DFT-PBE run on Ni7Au [P4/mmm], (001) plane strained biaxially by -4.5% finished: strain normal to the (001) plane = 5.671 %
DFT (r2SCAN) run on rock-salt LiBr [Fm-3m] (remark: doubtful) finished: hole mass (harmonic mean over directions) = 0.917 m_e
PBE+D3(BJ) run on Se [P3121] finished: density = 5.409 g/cm³, mean distance to the nearest neighbour = 2.445 Å, lattice constant a = 4.045 Å, lattice constant c = 5.134 Å, mean distance from the Se site to its 2 nearest neighbours = 2.445 Å [experiment: density = 4.8 g/cm³ (hexagonal, 300 K), a = 4.364, c = 4.959 Å (trigonal (A8))]
HSE06@PBE run on ordered InSe0.25S0.75 [P-3m1], (0001) plane strained biaxially by +2% finished: theoretical band gap = 1.0 eV
SevenNet-l3i5 (machine-learned potential) run on Ir5Ni3Ge4 [Pmm2] (remark: doubtful: it relaxed to a cell whose proportions differ from the given one's by over 8%; without LO-TO splitting) finished: top optical phonon = 272 cm⁻¹
DFT (LDA) run on ordered PbZr0.5Ti0.5O3 [Pmm2], (010) plane strained biaxially by +1% finished: volume = 13 Å³ per atom
PBE+SOC run on LiGaTe2, ultrathin sheet, in the unit cell of InGaTe2 (remark: doubtful) finished: work function = 5.9 eV
DFT-PBEsol run on CrZrCN [P4/mmm] finished: density of states within about 0.2 eV of the Fermi level = 0.492 states/eV per atom, mean Fermi velocity = 3.807 10⁵ m/s, spin polarisation near the Fermi level = 43.61 %, shear modulus (Hill average) = 157.1 GPa, Young's modulus (Hill average) = 387.8 GPa, elastic constant C11 = 489.4 GPa
rigid-ion Morse (force field) run on ordered Ba0.875Ca0.125SnO3 [Pm-3m] finished: bulk modulus = 154 GPa
DFT-PBE run on Mg2CdZn5Se8 [R3m], -1% biaxial strain in the (0001) plane finished: volume = 25 Å³ per atom
DFT-PBEsol run on Y2GaN3 [P-3m1], at 10 GPa finished: lattice constant a = 3.283 Å, lattice constant c = 7.724 Å, density = 6.671 g/cm³, mean distance to the nearest neighbour = 2.266 Å, mean distance from the Ga site to its 6 nearest neighbours = 2.200 Å
DFT-PBE run on PtIrSi [F-43m] finished: volume = 15 Å³ per atom
rSCAN run on CuPt-type GaAs0.5Sb0.5 (remark: doubtful) finished: density of states within about 0.2 eV of the Fermi level = 0.015 states/eV per atom
LAK run on CuMnO2 [P-1], at 10 GPa finished: net moment = 0.0 μB per atom
HSE06@PBE run on ordered Ga0.5Al1.5BP3 [Cm], (100) plane strained biaxially by -3% finished: theoretical band gap = 1.3 eV
DFT-PBE run on beta-Co, NSP calculation finished: density of states within about 0.4 eV of the Fermi level = 2.122 states/eV per atom
MACE-MPA-0 (machine-learned potential) run on Bi2RuAlO6 [P4/mmm] finished: energy of formation = -1.5 eV per atom
DFT (r2SCAN) run on V [Im-3m] finished: volume = 13 Å³ per atom [experiment: volume = 13.85 Å³/atom (diffraction)]
TASK run on anatase TiO2 [I41/amd] finished: theoretical band gap = 3.0 eV [experiment: band gap = 3.2 eV (anatase)]
WC run on SnSi5C3Ge3 [P3m1], +1% uniaxial deformation along [0001] finished: theoretical band gap = 0.0 eV
PBE+D3(BJ)-ATM run on zinc-blende GaN [F-43m], -1.2% biaxial strain in the (001) plane finished: energy relative to the unstrained cell = 2.679 meV/atom, mean in-plane stress, positive in tension = -3.147 GPa
r²SCAN+D3(BJ) run on ordered ZrS0.25Se0.25Te1.5, ultrathin sheet finished: theoretical band gap = 0.0 eV
DFT-PBEsol run on CoNi3Si8 [Cmmm], +4.5% uniaxial deformation along [010] finished: theoretical band gap = 0.0 eV
PET-OMAD-S (machine-learned potential) run on ordered Hg0.25Zn0.75S0.5Te0.5 [P3m1], (0001) plane strained biaxially by -1.5% finished: energy relative to the unstrained cell = 3.294 meV/atom, mean in-plane stress, positive in tension = -1.452 GPa
PBE+D3(BJ) run on ordered TiNCl0.5Br0.5 [Pmm2], (001) plane strained biaxially by -1.5% finished: lattice constant a = 3.248 Å, lattice constant b = 3.870 Å, lattice constant c = 8.103 Å, density = 3.898 g/cm³, mean distance to the nearest neighbour = 2.155 Å, shortest distance from N to its first shell of neighbours = 1.977 Å
PET-OMat-S (machine-learned potential) run on ordered TiGa0.5Al0.5 [Pmm2] finished: lowest optical phonon at the zone centre (negative if imaginary) = 105.8 cm⁻¹
BLYP+U run on cubic ReO3 [Pm-3m] finished: volume = 14 Å³ per atom [experiment: volume = 13.02 Å³/atom (diffraction)]
SCAN run on Si3CSn2 [P3m1] finished: volume = 21 Å³ per atom
GW (G0W0 from PBE) run on SiSn [F-43m] finished: theoretical band gap = 0.8 eV
GW (G0W0 from PBE) run on TiSiO4 [Cmmm], +1.5% uniaxial deformation along [001] finished: theoretical band gap = 2.9 eV
DFT-PBEsol run on SnSiO4 [I41md] finished: density = 5.811 g/cm³, mean distance to the nearest neighbour = 1.813 Å, lattice constant a = 6.381 Å, lattice constant c = 5.917 Å, mean distance from the Sn site to its 6 nearest neighbours = 2.034 Å
DFT-PBEsol run on MoNi2Al [Fm-3m] finished: lowest optical phonon at the zone centre (negative if imaginary) = 142.7 cm⁻¹